First-principles data

Within r2SCAN0, pyromorphite (lead chlorophosphate) is found to have an electronic contribution to the dielectric constant of 3.78.

Within AM05, 9R-barium ruthenate in R-3m, No. 166 is found to have a spin moment per Ru atom of 0.00 μB.

AuGa2 in Fm-3m was studied in GGA-PBEsol, where its E_f equals -0.25 eV atom⁻¹.

Within r2SCAN+D4, Heusler Rh2MnSn in Fm-3m, No. 225 is found to have an average volume per atom of 15.1 A^3/atom. In experiments on Rh2MnSn (Fm-3m), the volume is 15.27 Å³/atom (diffraction).

mercurous chloride in I4/mmm, No. 139 was studied in r2SCAN-L, where its average volume per atom equals 28.6 A^3/atom. In the lab, HgCl (I4/mmm) shows a volume of 27.35 Å³/atom (diffraction).

tantalum trichloride in C2/m, No. 12 was studied in HSEsol, where its lattice parameter a equals 6.146 Å, its b-axis lattice constant equals 9.742 Å, its unit-cell parameter c equals 6.812 Å and its interaxial angle β equals 104.54 °.

Within vdW-DF-cx, CsCl-type cesium iodide in Pm-3m, No. 221 is found to have a compression modulus of 13 GPa. In the lab, it shows a bulk modulus of 12.47 GPa (CsCl structure, Murnaghan fit to 45 kbar, piston displacement compression).

CsCuS6 in P-1, No. 2 was studied in SCAN, where its E_f equals -0.41 eV atom⁻¹.

vanadium aluminum carbide MAX phase was studied in HSEsol (remark: the same as without the splitting, since it is a metal in HSEsol), where its highest Γ phonon frequency (with NAC) equals 738 cm-1.

bismuth copper oxyselenide in P4/nmm, No. 129 was studied in vdW-DF-cx, where its vL equals 3.87 km s⁻¹, its transverse sound velocity vt equals 1.98 km s⁻¹ and its characteristic Debye temperature Θ equals 256 K. As measured, BiCuOSe (P4/nmm) has a longitudinal speed of sound of 3.29 km/s (polycrystal, 295 K, ultrasonic pulse-echo), a transverse speed of sound of 1900 m/s and a Debye temperature of 243 K (polycrystal, from elastic constants, from ultrasonic speeds of sound).

alpha-potassium lutetium tungstate was studied in HSEsol, where its lattice parameter a equals 10.556 Å, its b-axis lattice constant equals 10.212 Å, its unit-cell parameter c equals 7.398 Å and its interaxial angle β equals 130.85 °. In the lab, it shows a = 10.576, b = 10.214, c = 7.487 Å (single crystal, single-crystal X-ray diffraction, on the paper's own axes).

rock-salt lithium iodide was studied in PET-OMat, harmonic, on a structure that the potential relaxed and DFT didn't, where its transverse optical phonon frequency at the Γ point equals 121 cm-1. As measured, LiI (Fm-3m) has a zone-centre TO phonon of 141.6 cm⁻¹ (300 K).

SrMn2As2 in P-3m1, No. 164 was studied in PBE+D3, where its E_f equals -0.55 eV atom⁻¹.

Within RPBE, CuSiO3·H2O in R-3 is found to have a compression modulus of 80 GPa.

Within optB86b-vdW, V in Im-3m is found to have a lattice parameter a of 2.972 Å. When it is measured, a = 3.032 Å (polycrystal, from Archimedes density).

Ba2YInSe5 in Cmc21 was studied in PBE+D3, where its lattice parameter a equals 4.254 Å, its b-axis lattice constant equals 18.685 Å and its unit-cell parameter c equals 13.234 Å. In experiments on Ba2YInSe5 (Cmc21), a = 4.252, b = 18.74, c = 13.271 Å (153 K, diffraction, on the paper's own axes).

rutile manganese(II) fluoride was studied in PBE+U (remark: the highest of several in any direction), where its ωLO(q → 0) equals 456 cm-1.

Heusler Fe2VSn was studied in B3LYP, where its spin moment per Fe atom equals 2.58 μB and its spin moment per V atom equals 0.00 μB.

Within optB88-vdW, trigonal tellurium in P3_121, No. 152 is found to have a lattice parameter a of 4.469 Å and a unit-cell parameter c of 6.005 Å. Experimentally, it has a = 4.45, c = 5.9 Å (hexagonal).

Within HSEsol, trirutile cobalt antimonate is found to have a spin moment per Co atom of 2.61 μB. As measured, CoSb2O6 (P42/mnm) has an ordered moment of 3.3 μB (powder, for Co, neutron diffraction).

Within GGA-PBE, rhombohedral boron carbide is found to have a low-frequency dielectric constant of 9.2. Experimentally, it has a static permittivity of 10 (rhombohedral).

hydroxyl topaz (Al2SiO4(OH)2) in Pnma, No. 62 was studied in B3LYP, where its calculated bandgap energy equals 7.74 eV.

Within PBE+D3, cubic zinc sulfide is found to have an E_f of -0.82 eV atom⁻¹. As measured, it has a formation enthalpy of -206 kJ/mol (sphalerite, 298 K).

cochromite (cobalt chromite) was studied in BEEF-vdW, where its lattice parameter a equals 8.417 Å. When CoCr2O4 (Fd-3m) is measured, a = 8.329 Å.

Within BEEF-vdW, uranium disilicide in I4_1/amd, No. 141 is found to have an E_f of -0.42 eV atom⁻¹. Experiment gives it a formation enthalpy of -128.1 kJ/mol (tellurium reaction calorimetry).

Within r²SCAN, claudetite (arsenic trioxide) in P2_1/c, No. 14 is found to have an E_f of -1.25 eV atom⁻¹. In experiments on As2O3 (P21/c), the formation enthalpy is -655.67 kJ/mol (claudetite, 298.15 K).

AlB2-type magnesium diboride was studied in revPBE, where its E_f equals -0.12 eV atom⁻¹. In the lab, it shows a formation enthalpy of -51.5 kJ/mol (calorimetry).

Within HSEsol, monoclinic cupric oxide (remark: the highest polar mode's) is found to have a transverse optical phonon frequency at the Γ point of 572 cm-1.

LiSrBO3 in P21/c was studied in PBE+D3, where its average volume per atom equals 11.7 A^3/atom. As measured, it has a volume of 11.64 Å³/atom (diffraction).

Within r2SCAN-L, L21 Ni2ZrAl is found to have a spin moment per Ni atom of 0.00 μB.

Within GGA-PBE, cesium silver bismuth chloride double perovskite in Fm-3m, No. 225 is found to have an elastic stiffness c33 of 33.0 GPa, an elastic stiffness c44 of 7.5 GPa and an elastic stiffness c66 of 7.5 GPa. Experimentally, it has a C44 of 8.6 GPa (give or take 1, at 293 K, by Brillouin light scattering, on a single crystal).

geikielite (magnesium titanate) in R-3, No. 148 was studied in PBE+D3, where its elastic stiffness c33 equals 265 GPa, its elastic stiffness c44 equals 80.5 GPa and its elastic stiffness c66 equals 92.6 GPa.